WRu₂Zr₃Si₃ [Amm2]
functional: DFT-PBE
mean distance from W to its 12 nearest neighbours: 2.857 Å

Ta2O5 [Cmmm], (010) surface, 19.7 Å film
functional: DFT-PBEsol
ionization energy: 5.67 eV

AlGa₃N₄ [P3m1]
functional: DFT (LDA)
calculated widest gap near the Fermi level: 2.520 eV
calculated gap between filled and empty levels: 2.520 eV
measured: Al0.25Ga0.75N (alloy): optical gap 4.2 eV (film, nanostructure, 10 K, approximate absorption edge, waveguide layer in GaN quantum dot heterostructure, photoluminescence excitation)

SnMg₂SiN₄ [I4̄]
functional: MACE-MPA-0 (machine-learned potential)
bulk modulus: 140 GPa

InP [I4̄m2]
functional: PET-OMat-S (machine-learned potential)
volume: 26.5 Å³/atom
measured: InP (F-43m): volume 25.03 Å³/atom (diffraction)

CdHg(112̄0) [R3̄m], 3.5 Å thick
functional: DFT-PBE
mean distance to the nearest neighbour: 3.073 Å
distance between the film's outermost nuclei: 2.230 Å
shortest distance between two atoms: 3.073 Å

HfTiSe4 [P-3m1], neutral O interstitial, 24-atom cell
functional: rev-vdW-DF2
density of states within about 0.4 eV of the Fermi level: 0.294 states/eV per atom

Fe₆ZrGe₆ [P6/mmm]
functional: DFT-PBEsol
calculated band gap: 0.00 eV

PdPtFe₂(110) [Pmmm], 8.7 Å thick
functional: DFT-PBE
remark: doubtful: it includes the strain energy of another functional's geometry
surface energy: 1.85 J/m2

Zn₂SSe(112̄0) [R3m], 7.8 Å thick
functional: DFT-PBEsol
calculated smallest direct gap: 2.174 eV

hexagonal NbB₂
functional: DFT-PBEsol
density of states within about 0.4 eV of the Fermi level: 0.322 states/eV per atom

RhLaSi₃ [I4mm]
functional: rVV10
density of states within about 0.2 eV of the Fermi level: 0.354 states/eV per atom

rocksalt ScN(001) [Fm3̄m], 9.0 Å thick
functional: DFT-PBEsol
surface energy: 1.46 J/m2

Zr₂HfSe₆ [R3̄], nanosheet, thickness of 4 layers
functional: r²SCAN+D3(BJ)
mean distance to the nearest neighbour: 2.673 Å
height between the outermost atoms: 21.71 Å
mean spacing of the layers: 6.193 Å

AlFe(110) [Pm3̄m], 6.1 Å thick
functional: DFT-PBE
net magnetic moment: 0.84 μB/atom

WMo [Imma], neutral W-on-Mo antisite, 36-atom cell, W-rich
functional: DFT-r2SCAN
formation energy: 0.01 eV

SnPbTe₂ [P4/mmm], Sb-for-Te substitution (Sb_Te) (next to 2 Pb and 4 Sn), 1/16 substitution
functional: DFT-PBEsol
lattice constant a: 4.491 Å
lattice constant c: 6.362 Å
mean distance from the doped site to its 6 nearest neighbours: 3.108 Å
change in volume per atom: -0.761 %

HgCdI₄ [P4̄m2], Te-for-I substitution (Te_I) (next to 2 Cd), 1/16 substitution
functional: PBE0
calculated gap between filled and empty levels: 1.872 eV
net spin moment of the cell: 1 μB
largest spin moment on one atom: 0.472 μB

zincblende SnGe
functional: DFT-PBEsol
bulk modulus: 52 GPa

Al₆Sb₄AsP [C222]
functional: DFT-PBE
hole mass (harmonic mean over directions): 0.189 m_e
highest zone-centre vibration of the computed cell: 365.3 cm⁻¹
energy of mixing from Al3Sb2P and Al3Sb2As in the I-4m2 structure: -0.554 meV/atom

MgS(101̄0) [P6₃mc], 6.9 Å thick
functional: DFT-PBEsol
calculated smallest direct gap: 3.276 eV

Ti₃HfO₈ [C222], neutral Ti vacancy (V_Ti) (site 2 of 2), 36-atom supercell, referenced to the pure elements
functional: DFT-PBEsol
remark: doubtful
formation energy: 15.75 eV

NbTaLiNaO₆ [C2]
functional: HSE06@PBE
calculated band gap: 5.93 eV

monoclinic InGaO3 [C2/m], (001) surface, 11.8 Å film
functional: SevenNet-l3i5 (machine-learned potential)
surface energy: 1.23 J/m2

AlGa₄As₅ [Cm], neutral Ga-on-As antisite defect (Ga_As) (site 1 of 5), 30 atoms/cell
functional: DFT (LDA)
mean outward shift of the defect site's first shell of neighbours: -0.015 Å
largest shift of a host atom: 0.043 Å

CuScP₂ [P4/nmm]
functional: DFT-PBE
volume: 15.1 Å³/atom

ZnBe₃O₄(010) [Amm2], 6.8 Å thick
functional: DFT-PBE
electron affinity: 3.88 eV

SnSi4C3Ge2 [Cm]
functional: PET-OMat-S (machine-learned potential)
bulk modulus: 96 GPa

GaIn₃Se₄ [Cm]
functional: PBE+D3(BJ)
mean spacing of the layers: 8.232 Å

CdSb₄(001) [P2₁/c], 13.6 Å thick
functional: DFT-PBE
mean distance to the nearest neighbour: 2.851 Å
distance between the film's outermost nuclei: 11.73 Å
shortest distance between two atoms: 2.816 Å

Ge₂BiSbTe₅ [Cm]
functional: DFT-PBEsol
remark: without LO-TO splitting
highest zone-center phonon frequency: 160 cm-1

TiHfPb₂O₆ [I4/m]
functional: DFT-PBE
remark: doubtful
hole mass (harmonic mean over directions): 0.649 m_e